Computed values

triclinic KTlPb₂S₃ [P1̄, No. 2] was studied in r2SCAN+rVV10, where its calculated least direct gap equals 1.54 eV.

Within r2SCAN+U, monoclinic LiFeO₂ [C2/m, No. 12] is found to have a formation energy of -1.9 eV/atom. Measurements on LiFeO2 (alloy, Fm-3m) find a formation enthalpy of -750.7 kJ/mol (solution calorimetry).

HfZr2Si3O12 [Fddd] was studied in r2SCAN, where its formation energy equals -3.4 eV/atom.

Within r2SCAN, rhombohedral Sr₂Cd₁₇ [R3̄m, No. 166] is found to have a density of 7.78 g/cm³, an energy above competing phases of 6 meV/atom, a cohesive energy of 1.33 eV/atom and a states at Fermi level of 0.37 per eV per atom.

Within r2SCAN+D4, monoclinic ordered HgSe₀.₂₅S₀.₇₅ [Pm, No. 6] is found to have a formation energy of -0.2 eV/atom.

Within r2SCAN, orthorhombic FeRuO₄ [Cmmm, No. 65] is found to have a net magnetic moment of 0.4 μB/atom.

rhombohedral NaLi₃SrP₂ [R3m, No. 160] was studied in r2SCAN, where its calculated band gap equals 1.5 eV.

cubic Mn₂Co₃NiSi₂ [Pn3̄m, No. 224] was studied in r2SCAN, where its calculated band gap equals 0.0 eV.

Within r2SCAN+U+rVV10, triclinic AgMnF₄ [P1̄, No. 2] (remark: the magnetic order is undecided) is found to have a net magnetic moment of 0.7 μB/atom.

Within r2SCAN, hexagonal MnPdGe [P6̄2m, No. 189] is found to have a density of 8.42 g/cm³, an energy above competing phases of -23 meV/atom, a cohesive energy of 4.14 eV/atom and a states at Fermi level of 0.41 per eV per atom.

Within r2SCAN+rVV10, Tl2Ag3InTe4 [P42/mcm] is found to have a shear modulus of 7 GPa and a Young's modulus of 19 GPa.

Within PBE, rock-salt NaI is found to have a density of 3.57 g/cm³, an energy above competing phases of -862 meV/atom and a cohesive energy of 2.48 eV/atom. Experiment gives it a density of 3.67 g/cm³ (nominal density) and a cohesive energy of 2.55 eV per atom.

Within r2SCAN+U, monoclinic Ca₂TiReO₆ [P2₁/c, No. 14] is found to have a largest atomic moment of 1.28 μB, a magnetisation of 0.00 T and a lead of parallel spins over the best other order of -89 meV per magnetic atom.

tetragonal Li₃BAs₂Se₈ [P4̄, No. 81] was studied in r2SCAN, where its net magnetic moment equals 0.0 μB/atom.

Within r2SCAN+rVV10, monoclinic AgC₄N₃ [C2/c, No. 15] is found to have a volume of 14 Å³/atom.

orthorhombic SnVF₈ [Cmmm, No. 65] was studied in HSE06, where its calculated band gap equals 4.0 eV.